First-principles data

Compound  Symmetry  System  Functional  Remark  Computed minimum direct energy gap [eV]  experimental value
W2SSe3  Pmn21  -  LDA  -  1.099  -
quartz-type aluminum arsenate  -  uniaxial [0001] strain of +0.8%  HSE06@PBE  -  5.726  -
ordered Mg0.75Zn0.25O  Cmmm  -  HSE06  -  5.011  -
WMoSeS2Te  -  2D sheet, uniaxial Δa/a_0 = -0.8%, with a the shortest lattice vector  HSE06@PBE  -  2.197  -
In2GaAlO6  R3  (10-10) in-plane biaxial strain of +1.5%  PBEsol  -  2.140  -
ordered Cd0.75Hg0.25Te  Cm  -1.5% (010) biaxial strain, out-of-plane dimension fixed  PBEsol  -  0.287  Cd0.75Hg0.25Te (alloy, F-43m): optical gap 1.03 eV (film, electrodeposited, annealed at 300 C, optical absorption)
rutile SnO2  P42/mnm  -1.5% uniaxial strain along [001]  revPBE  doubtful: the gap is so narrow that the bands may be crossed or inverted  0.141  unstrained SnO2 (P42/mnm): optical gap 3.63 eV (powder, diffuse reflectance)
RbCOF3 (rubidium trifluoromethoxide)  P2_1/c  -  r2SCAN  -  7.177  -
ordered WSe0.5Te1.5  P3m1  uniaxial [11-20] strain of -2.4%  AM05  -  0.955  -
cubic perovskite barium titanate  -  (110) in-plane biaxial strain of +2.4%  PBEsol  -  1.631  unstrained BaTiO3 (Pm-3m): band gap 3.41 eV (thermal gap from high-temperature equilibrium conductivity (above 600 C), conductivity minimum vs PO2)
ZrS2 (zirconium disulfide)  P-3m1  -  PBE+D3(BJ)  -  1.410  -
ordered Ge0.5Si0.5O2  Cmmm  -  GW (G0W0 from PBE)  -  5.550  -
In5AlP6  Pm  -  WC  -  0.643  -
ZrO2 (zirconia)  P4_2/nmc  (001) in-plane biaxial strain of -1.2%  HSE06@PBE  -  6.281  ZrO2 (tetragonal, P42/nmc): smallest direct gap 5.87 eV (film, nanostructure, 5 nm layers in Al2O3 nanolaminate, Al2O3 absorption subtracted, optical transmission and reflection)
ordered Sn0.5Si0.5C  R3m  (0001) in-plane biaxial strain of +2.4%  PBEsol+D3  -  2.125  -
B5P3As2  R3m  uniaxial [0001] strain of +3%  LDA  -  2.673  -